Simulation summary

PET-OMat-S (machine-learned potential) run on orthorhombic chromium heminitride (Cr₂N) [Pbcn, #60] finished: volume = 9.6 Å³ per atom; vs experimental value: Cr2N (P-31m): volume = 9.97 Å³/atom (diffraction)
DFT (LDA) run on rhombohedral In₄P₄SeZn [R3m, #160], +2.4% biaxial strain parallel to (0001), zero out-of-plane strain (remark: doubtful: the gap is so narrow that the bands may be inverted) finished: hole mass (harmonic mean over directions) = 0.087 m_e
DFT (r2SCAN) run on monoclinic ordered Zr₀.₅Ti₀.₅TaO₄ [P2/m, #10], at 7.5 GPa finished: density of states within about 0.4 eV of the Fermi level = 0.314 states/eV per atom, spin polarisation near the Fermi level = 62.76 %, largest spin moment on one atom = 0.868 μB
DFT (LDA) run on trigonal Ca₃NaO₉Ta₂ [P3̄m1, #164] finished: calculated band gap = 0.00 eV
LDA+U+SOC run on rhombohedral Mn₃O₆W [R3̄, #148] (remark: not the ground state) finished: magnetic moment = 1.50 μB per atom
r2SCAN+rVV10 run on C11H24Cl6In2Te2 [P-1] (remark: doubtful: it includes the strain energy of another functional's geometry) finished: formation energy = -0.37 eV per atom
DFT (r2SCAN) run on tetragonal AlCo₃W₂ [P4/mmm, #123], fixed Ti₂Co₃Al cell finished: density of states within about 0.2 eV of the Fermi level = 0.468 states/eV per atom, spin polarisation near the Fermi level = 23.74 %, largest spin moment on one atom = 1.776 μB
DFT (LDA) run on tetragonal ordered Ge₀.₁₂₅Si₀.₈₇₅ [I4̄2m, #121] (remark: without LO-TO splitting) finished: highest zone-center phonon = 511 cm⁻¹
DFT-PBEsol run on orthorhombic ordered In₀.₆Al₀.₄P₀.₆Sb₀.₄ [Imm2, #44], ε_[100] = +0.5%, uniaxial finished: electron effective mass = 0.07 electron masses
r2SCAN+D3(BJ) run on 1T-niobium(IV) telluride, ε_[112̄0] = -0.8%, uniaxial finished: lattice constant a = 3.686 Å, lattice constant c = 6.878 Å, density = 7.179 g/cm³, mean distance to the nearest neighbour = 2.793 Å, shortest distance from Nb to its first shell of neighbours = 2.793 Å, longest distance from Nb to its first shell of neighbours = 2.797 Å; vs experimental value: NbTe2 (P-3m1): a = 3.66 Å (nanostructure); unstrained NbTe2 (hexagonal): density = 7.6 g/cm³ (298 K)
SevenNet-l3i5 (machine-learned potential) run on trigonal Ca₂F₂Se [P3̄m1, #164] finished: bulk modulus = 55 GPa
hybrid DFT (HSE06) run on BeHg3S4 [P-43m], at 2 GPa finished: calculated smallest direct gap = 1.615 eV, hole mass (harmonic mean over directions) = 0.835 m_e, median energy of the optical transitions = 6.216 eV
MS2 run on triclinic aluminum orthotantalate (AlTaO₄) [P1, #1] finished: calculated smallest direct gap = 3.192 eV
DFT-PBEsol run on trigonal AcFeH₆Li [P3m1, #156], uniaxial strain ∥ [0001]: -1.5%, transverse dimensions constant finished: energy relative to the unstrained cell = 0.903 meV/atom, uniaxial stress, positive in tension = -1.719 GPa
DFT (r2SCAN) run on cubic CoHfMnRh [F4̄3m, #216], ε_[001] = +1%, uniaxial finished: density of states within about 0.2 eV of the Fermi level = 0.313 states/eV per atom, mean Fermi velocity = 4.774 10⁵ m/s, spin polarisation near the Fermi level = 67.08 %, largest spin moment on one atom = 3.851 μB, energy relative to the unstrained cell = 0.456 meV/atom, uniaxial stress, positive in tension = 1.055 GPa
DFT (r2SCAN) run on orthorhombic Hf₃SiSn [Cmmm, #65] finished: formation energy = -0.58 eV per atom